DFT results

SnHgNi6 in #166 | PBE | computed band gap Eg: 0.00 eV
Fe4B6O15 in #146 | PBE+U | cell length a: 12.21 angstrom | c lattice constant: 6.692 angstrom
Pt10Zn3Sn3 in Amm2 | PBEsol | longest Zn bond length in the first coordination shell: 3.086 angstrom
Zr2CN in #99 | PBE | heat of formation: -1.38 eV per atom
AlIn2As3 in #156, -3.6% [11-20] uniaxial strain, lateral dimensions fixed | PBE | elastic strain energy: 11.18 meV/atom | tension-positive uniaxial stress: -3.745 GPa
B2 AlRu, -0.8% uniaxial deformation along [001] | PBEsol | D(E) averaged from about 0.2 eV below to about 0.2 eV above EF: 0.774 states/eV per atom | average band velocity magnitude at EF: 5.684 10⁵ m/s | elastic strain energy: 0.674 meV/atom | tension-positive uniaxial stress: -1.991 GPa
ZnPbTe2 in #160 | MACE-MPA-0 (machine-learned potential) | c11: 43.61 GPa | c12: 21.53 GPa | c13: 18.13 GPa | c33: 45.34 GPa | c44: -3.99 GPa
NaBrF in I4/mmm, at 3 GPa | PET-MAD-S 1.6 (machine-learned potential) | volume: 17.7 Å^3/atom
HfTaC2 in P4/mmm | PET-OMAD-S (machine-learned potential) | Voigt–Reuss–Hill shear modulus: 168.0 GPa | E_Hill: 416.8 GPa | c11: 476.6 GPa | c12: 224.4 GPa | c13: 95.38 GPa | c33: 624.5 GPa [observed: HfTaC2 (alloy, Fm-3m): Young's modulus = 559.3 GPa]
MoSeTe, free-standing 2D crystal, isotropic in-plane strain of +2% | PBEsol (remark: without LO-TO splitting) | ω_max(Γ): 321 1/cm
In2YN3 in #71, (001) in-plane biaxial strain of +0.8% | PET-OMat-S (machine-learned potential) | volume: 13.8 Å^3/atom
ordered CdS0.5Se0.5 in #156, +1.5% [0001] uniaxial strain, lateral dimensions fixed | LDA | lowest optical phonon frequency at Γ (imaginary shown as negative): 40.89 1/cm
Cu2As2O7 in C2 | SevenNet-l3i5 (machine-learned potential) (remark: not the ground state) | lowest optical phonon frequency at Γ (imaginary shown as negative): 56.14 1/cm
alpha-NiS in #194 | optB88-vdW | D(E) averaged from about 0.2 eV below to about 0.2 eV above EF: 0.693 states/eV per atom | average band velocity magnitude at EF: 3.271 10⁵ m/s
tausonite (TiSrO3) | PBEsol | heat of formation: -3.28 eV per atom [observed: formation enthalpy = -1684 kJ/mol (cubic)]
Cs3Cl2Br in #71 | PET-OMat-S+D3(BJ) (machine-learned potential) | Voigt–Reuss–Hill shear modulus: 5.99 GPa | E_Hill: 15.65 GPa
Co2PdNi3 in P3m1 | EAM (force field) (remark: without LO-TO splitting) | ω_max(Γ): 306 1/cm
YH3 in Fm-3m, -2.4% biaxial strain in the (001) plane | AM05 | D(E) averaged from about 0.2 eV below to about 0.2 eV above EF: 0.077 states/eV per atom | elastic strain energy: 0.456 meV/atom | mean in-plane stress σ∥ (positive = tensile): -0.883 GPa
MoS2, free-standing 2D crystal, uniaxially strained in-plane by +1%, normal to a shortest lattice vector | PBE | elastic strain energy: 1.006 meV/atom | uniaxial stress (tension positive): 1.207 N/m
Ni2CoFe in #25, (001) in-plane biaxial strain of -2% | PET-OMat-S (machine-learned potential) | elastic strain energy: 6.764 meV/atom | mean in-plane stress σ∥ (positive = tensile): -5.189 GPa
TaZrHf2Se8 in #10, -0.5% uniaxial deformation along [010] | r²SCAN+D3(BJ) | cell length a: 6.396 angstrom | b: 3.660 angstrom | c lattice constant: 12.41 angstrom | D_calc: 7.208 g/cm3 | average nearest-neighbor distance: 2.636 angstrom | distance from tantalum to the closest atom in its first coordination shell: 2.611 angstrom
VZrN2 in #44 | PET-OMat-S (machine-learned potential) | lowest optical phonon frequency at Γ (imaginary shown as negative): 243.3 1/cm
SnGeTe4 in P-3m1 | rev-vdW-DF2 | volume: 29.6 Å^3/atom
C in R-3m, started as R-3m (form 1) | rev-vdW-DF2 | volume: 8.9 Å^3/atom [observed: C (Fd-3m): volume = 5.67 Å³/atom (diffraction)]
Sc4CdZnO8 in #216 | r²SCAN | computed band gap Eg: 3.63 eV
MoTi3Si4 in #6 | r²SCAN (remark: doubtful: it includes the strain energy of another functional's geometry) | heat of formation: -0.65 eV per atom
Sn5SSe2Te2 in #44, (100) in-plane biaxial strain of +2% | PBEsol | volume: 28.4 Å^3/atom
FeAs2O6 in #53 | PBE+U | volume: 17.6 Å^3/atom
NiPtMo in #44, +2% uniaxial deformation along [001] | PBE | D(E) averaged from about 0.2 eV below to about 0.2 eV above EF: 0.665 states/eV per atom | average band velocity magnitude at EF: 4.177 10⁵ m/s
GaCuCd4O6 in #10 | r²SCAN (remark: doubtful) | D(E) averaged from about 0.4 eV below to about 0.4 eV above EF: 0.123 states/eV per atom
TiSnGe2O8 in Cmmm | PBEsol | D_calc: 5.874 g/cm3 | average nearest-neighbor distance: 1.922 angstrom | cell length a: 6.427 angstrom | b: 6.487 angstrom | c lattice constant: 5.964 angstrom | average distance from the Ti site to its 6 nearest neighbors: 1.955 angstrom
NiPd in #166, (0001) in-plane biaxial strain of +1.5% | PBE | lattice strain perpendicular to the (0001) planes: -1.069 %